Crystal & Space group & Case & Theory & Remark & Result & measured \\
\hline
BiScO3 & P3m1 & - & DFT (PBE) & - & formation enthalpy -2.20 eV per atom & - \\
MgCdAsCl & P-6m2 & - & HSEsol & - & theoretical smallest valence-to-conduction band gap at the same k-point 0.487 eV & - \\
Y2Cl3 & C2/m & +2.4% biaxial strain in the (001) plane & HSE06@PBE & - & theoretical bandgap 1.20 eV & Y2Cl3 (C2/m): optical gap = 1.14 eV (at room temperature, from optical reflectance, on a pressed powder) \\
PtNiGe$_3$ & P3m1, #156 & - & DFT (PBEsol) & - & mass per unit volume 9.741 g/cc; nearest-neighbor distance averaged over all atoms 2.472 Å; cell parameter a 3.989 Å; c-axis length 5.834 Å; d$_{avg}$ (Ge site to first-shell neighbours) 2.779 Å & - \\
TaNb2N3 & Cmcm & Cmcm order with 33% unlike pairs & LAK & doubtful: it includes the strain energy of another functional's geometry & energy relative to the ordered Amm2 structure -3.114 meV atom⁻¹ & - \\
CdZnTe2 & Pmm2 & +1.5% biaxial strain in the (001) plane & DFT (PBEsol) & - & conduction-band effective mass 0.06 mₑ & - \\
hexagonal GeO$_2$ & - & - & WC & - & formation enthalpy -1.51 eV per atom & formation enthalpy = -558.35 kJ/mol (hexagonal, 298 K) \\
HgZn$_4$S$_5$ & R3m, #160 & - & Stillinger-Weber (force field) & - & bulk elastic modulus 80 GPa & - \\
VSnS$_4$ & Cmmm, #65 & external pressure of 1.5 GPa & DFT (LDA) & - & magnetic moment 0.15 μB per atom & - \\
Ga$_3$P$_2$As & C222, #21 & - & MACE-MPA-0 (machine-learned potential) & - & energy relative to the ordered I-4m2 structure -2.159 meV atom⁻¹ & - \\
MnRu$_3$Pt$_2$Pd$_2$ & Pmmm, #47 & - & DFT (PBEsol) & not the ground state & electronic density of states near the Fermi level (within about 0.2 eV) 1.201 states/eV per atom; electron spin polarization in an energy window around E$_F$ 19.86 %; maximum spin magnetic moment on a single atom 1.943 μB & - \\
LaYSc$_2$O$_6$ & Cm, #8 & +2% biaxial strain in (001), no Poisson relaxation & SevenNet-0 (machine-learned potential) & - & E(ε) − E(0) 7.229 meV atom⁻¹; mean in-plane stress σ$_∥$ (positive = tensile) 4.050 GPa & - \\
InAlN$_2$ & P3m1, #156 & - & SCAN & - & theoretical bandgap 1.31 eV & Al0.5In0.5N (alloy, wurtzite, P63mc): optical gap = 2.56 eV (film, sputtered on sapphire, degenerate n-type 10^20-10^21 cm-3, Burstein-Moss shifted) \\
Li$_4$Fe$_4$As$_3$Bi & P4mm, #99 & uniaxially strained by -1.6% along [001] & DFT (PBEsol) & - & average volume per atom 15.0 Å³ per atom & - \\
Ge$_7$C & Amm2, #38 & - & MACE-MPA-0 (machine-learned potential) & - & Debye characteristic temperature from elastic data 295.6 K & - \\
EuSrSeTe & R3m, #160 & uniaxially strained by -4.5% along [0001] & DFT (PBE) & - & average volume per atom 32.5 Å³ per atom & - \\